Calculated properties

rVV10 run on FeC4O4 in Ibam finished: formation energy per atom = -0.8 eV/atom; vs observed: Fe3(CO)12 (P21/c): formation enthalpy -1849 kJ/mol (298 K, high-temperature microcalorimetry)
PET-OMAD-S (machine-learned potential) run on ZrPdSi in F-43m finished: formation energy per atom = -0.8 eV/atom
PET-MAD-S 1.6 (machine-learned potential) run on Rb2YScS4 in P-3m1 finished: formation energy per atom = -2.1 eV/atom
HSE06+D3(BJ) run on ordered HgTe0.25Se0.75 in Pm finished: formation energy per atom = -0.2 eV/atom